1. InSnI3 (Cmcm, orthorhombic), Se atom occupying an I lattice site (SeI) (site 2 of 2), site fraction 1/18: r²SCAN (remark: doubtful: it includes the strain energy of another functional's geometry) substitution energy 0.83 eV
2. Sc8C3N (R-3m, rhombohedral): r²SCAN mean density of states in a window of roughly ±0.4 eV centred on EF 0.582 states/eV per atom
3. Cu6TaNbSe8 (I-4m2, tetragonal), Sb atom occupying a Se lattice site (SbSe) (next to 3 Cu and 1 Ta), site fraction 1/16: DD-r²SCANH (remark: doubtful) cell spin magnetic moment 0.011 μB, highest spin magnetic moment among all atomic sites 0.004 μB
4. ZrMoO5 (C2/c, monoclinic): mTASK computed largest energy gap near the Fermi level 2.845 eV, computed electronic gap between occupied and empty levels 2.845 eV
5. WCo4 (I4/m, tetragonal): GGA-PBEsol magnetic moment 0.66 Bohr magnetons per atom
6. B3AlNAsP2 (Pm, monoclinic): SCAN (remark: doubtful: it includes the strain energy of another functional's geometry) ΔHf -0.40 eV atom⁻¹
7. Y3LuSi4 (Cm, monoclinic): r²SCAN ΔHf -0.87 eV atom⁻¹
8. LaAlS3 (R-3c): WC (remark: doubtful: the cell and its end members may not have kept one structure) energy of mixing ΔE_mix (reference states: La2S3 and Al2S3, both in space group R-3c) -23.43 meV atom⁻¹
9. Ti3NbRu4 (P4/mmm, tetragonal), (1 1 0) face, film thickness 4.3 Å: r²SCAN (remark: doubtful) mean density of states in a window of roughly ±0.2 eV centred on EF 0.660 states/eV per atom
10. In3Al2P5 (C2/m, monoclinic), Cd atom occupying an Al lattice site (CdAl), site fraction 1/6: HSE (remark: doubtful: it includes the strain energy of another functional's geometry) substitution energy 1.20 eV
11. Ta8Pt (Fmmm, orthorhombic), (0 0 1) face, film thickness 6.8 Å: r²SCAN work function φ 4.80 eV
12. Si2Se (Cmcm, orthorhombic): rVV10 ΔHf -0.14 eV atom⁻¹
13. delafossite YCuO2 (R-3m), Bi substituting for Cu, 1 in 13: r²SCAN (remark: doubtful: two programs disagree under PBEsol) highest spin magnetic moment among all atomic sites 0.262 μB
14. K3Na2I5 (Immm, orthorhombic), (1 0 0) face, film thickness 9.5 Å: HSE CBM depth below vacuum 1.83 eV
15. RbSrCl3 (Pnma), (100) surface, 7.9 Å film: rev-vdW-DF2 (remark: doubtful: it includes the strain energy of another functional's geometry) surface energy 0.34 J m-2
16. Ba8AuAg3 (R-3m), neutral Ag vacancy, 24-atom cell, from the pure elements: GGA-PBEsol ΔEf 0.29 eV
17. Co2ZnSi (Fm-3m, cubic), (1 1 0) face, film thickness 7.9 Å: DFT-LDA work function φ 5.27 eV
18. LiCaSb (Pnma, orthorhombic), neutral native Sb interstitial (Sb_i), 24-atom supercell, elemental reference states: PET-MAD-S 1.6 (machine-learned potential) ΔEf 3.11 eV
19. Ti (P6/mmm), (10-11) surface, 15.9 Å film: GGA-PBEsol work function φ 4.05 eV; vs measured: Ti (P63/mmc): work function 4.33 eV (clean surface in vacuum)
20. KAgCl3 (C2/c, monoclinic): SCAN (remark: doubtful: it includes the strain energy of another functional's geometry) ΔHf -1.22 eV atom⁻¹
21. HfTiNbN3 (P3m1): GGA-PBEsol computed band gap 0.00 eV
22. Fe3Co5 (P3m1, trigonal), (11-20) face, film thickness 3.7 Å: r²SCAN work function φ 4.04 eV
23. MnCo2Ge (I4/mmm, tetragonal): rev-vdW-DF2 mean density of states in a window of roughly ±0.4 eV centred on EF 0.416 states/eV per atom, DOS spin polarization near EF 58.02 %, highest spin magnetic moment among all atomic sites 2.985 μB; vs measured: MnCo2Ge (Fm-3m): ordered moment 3.25 μB (for Mn, XMCD)
24. Mg2Zn5S7 (R3m, rhombohedral), Ag atom occupying a Mg lattice site (AgMg) (site 2 of 2), site fraction 1/6: GGA-PBEsol computed largest energy gap near the Fermi level 2.076 eV, computed electronic gap between occupied and empty levels 0.000 eV
25. LaY2IrO7 (Cmcm, orthorhombic): SevenNet-0 (machine-learned potential) (remark: doubtful: the cell and its end members may not have kept one structure) energy of mixing ΔE_mix (reference states: La3IrO7 and Y3IrO7, both in space group Cmcm) -22.89 meV atom⁻¹
26. Ti3FeRh2 (P4/mmm, tetragonal): HISS computed band gap 0.00 eV
27. MgLaYAl, slab model of the (110) surface, film thickness ~8 Å: GGA-PBEsol mean density of states in a window of roughly ±0.2 eV centred on EF 0.928 states/eV per atom
28. Pb7Se6Te (R-3m, rhombohedral), neutral vacancy on the Pb sublattice (VPb) (site 3 of 4), 42-atom supercell, elemental reference states: GGA-PBEsol ΔEf 2.15 eV
29. zircon-type praseodymium chromate(V), (1 1 0) face, film thickness 7.7 Å: GGA-PBEsol (remark: doubtful: the cell may not be fully relaxed) work function φ 4.55 eV
30. Mg3Y3Au2Ga (P-62m, hexagonal), neutral Au-on-Y antisite (AuY), 27-atom supercell: r²SCAN average displacement of first-nearest-neighbor atoms away from the defect site -0.102 angstrom, displacement d_max of the most displaced host atom 0.537 angstrom
31. calcium carbonate (CaCO3) (P-1, triclinic): r²SCAN+D3(BJ) computed largest energy gap near the Fermi level 5.485 eV, computed electronic gap between occupied and empty levels 5.485 eV
32. wurtz-stannite Cu2HgSiS4, Mn atom occupying a Hg lattice site (MnHg), site fraction 1/4: GGA-PBEsol substitution energy -0.55 eV